Simulation summary

Q: What does HSE give for VO2F·H2O [P1, #1]?
A: The computed band gap is 3.84 eV.

Task: estimate the HSE result for GdLiSiO4 [Pnma, #62].
Answer: computed band gap 6.59 eV

Task: estimate the HSE result for Al2BeSi34C36 [Cm, #8].
Answer: computed band gap 2.88 eV

Q: What does HSE give for SbB3O6 [R32]?
A: The computed band gap is 5.73 eV.

Q: What does r²SCAN give for CoCuLa2O6 [P2_1/c, #14]?
A: The computed band gap is 0.22 eV.

Task: estimate the r2SCANh result for Ga2Si2O7 [P21/c].
Answer: computed band gap 5.27 eV

Q: What does r2SCAN+rVV10 give for Bi3Sb2Br5F10 [C2/m, #12]?
A: The computed band gap is 3.73 eV.

Task: estimate the HSE result for CaLiSb [F-43m, #216].
Answer: computed band gap 1.25 eV

Q: What does HSE give for Lu2Ge2O7 (lutetium pyrogermanate) [P2_1, #4]?
A: The computed band gap is 4.48 eV.

Task: estimate the r2SCAN+rVV10 result for LaNbO4 (lanthanum niobate) [I4_1/a, #88].
Answer: computed band gap 4.65 eV
Measurements on LaNbO4 (monoclinic fergusonite, C2/c) find a band gap of 4.35 eV (powder, UV-vis diffuse reflectance).

Q: What does r²SCAN give for Nd6Dy9H4O15F11 [Cm] (remark: 4f levels left out)?
A: The computed band gap is 4.54 eV.

Task: estimate the r²SCAN result for VTi35Hf11Si [Pm, #6].
Answer: computed band gap 0.00 eV

Q: What does HSE give for W6GdLa3O24 [P1, #1]?
A: The computed band gap is 5.10 eV.

Q: What does HSE give for PtSbI [P-1, #2]?
A: The computed band gap is 0.26 eV.

Task: estimate the r²SCAN result for Ta2SbO6F3 [I222].
Answer: computed band gap 4.15 eV

Task: estimate the HSE result for BP (boron phosphide) [R3m, #160].
Answer: computed band gap 2.07 eV
As measured, BP (adamantine, F-43m) has a band gap of 2.0 eV (300 K).

Task: estimate the DD-r2SCANH with spin-orbit coupling result for Al5GaSb2As4 [P-4m2, #115].
Answer: computed band gap 1.38 eV

Q: What does r²SCAN give for SnZr2O2 [I4/mmm, #139]?
A: The computed band gap is 0.00 eV.

Q: What does HSE give for BaBi2Se4 [R-3m]?
A: The computed band gap is 1.13 eV.

Task: estimate the r²SCAN result for Bi4CaO9 [P2/c, #13].
Answer: computed band gap 1.44 eV

Task: estimate the r²SCAN result for C14 Ni3W2Si.
Answer: computed band gap 0.00 eV

Task: estimate the HSE result for Zn11Ni8CaGe4 [Imm2, #44].
Answer: computed band gap 0.00 eV

Q: What does r2SCAN+rVV10 give for Mg8Th6Na2RbP8N6H [I4/mmm, #139]?
A: The computed band gap is 1.62 eV.

Task: estimate the r²SCAN result for Sr3PbSc2As2O12 [Pn-3m].
Answer: computed band gap 3.91 eV

Task: estimate the HSE result for TaBiBa2O6 [C2/m, #12].
Answer: computed band gap 3.54 eV
In experiments on TaBiBa2O6 (R-3), the band gap is 3.2 eV (film, 40 nm, optical absorption).

Q: What does HSE give for ZnMg4O5 [P-1, #2]?
A: The computed band gap is 5.43 eV.

Q: What does HSE give for Cr4Rb2O7 [P2_1/m, #11]?
A: The computed band gap is 3.98 eV.

Q: What does HSE give for InNaP2S6 [R3, #146]?
A: The computed band gap is 2.97 eV.

Task: estimate the HSE result for LiGeSi2As3 [P6_3/m, #176].
Answer: computed band gap 1.75 eV

Task: estimate the HSE result for Sn2MgO3 [Pnma, #62].
Answer: computed band gap 1.63 eV

Q: What does HSE give for MgSc2Se4 [P21/c]?
A: The computed band gap is 1.62 eV.
Experimentally, MgSc2Se4 (Fd-3m) has an optical gap of 2.3 eV (a weak edge, below a stronger one near 2.8 eV, at 295 K, from a Tauc plot of absorption, on a powder).

Q: What does G₀W₀@HSE06 with spin-orbit coupling give for AlRb3O3 [C2/m, #12] (start: HSE06)?
A: The computed band gap is 5.87 eV.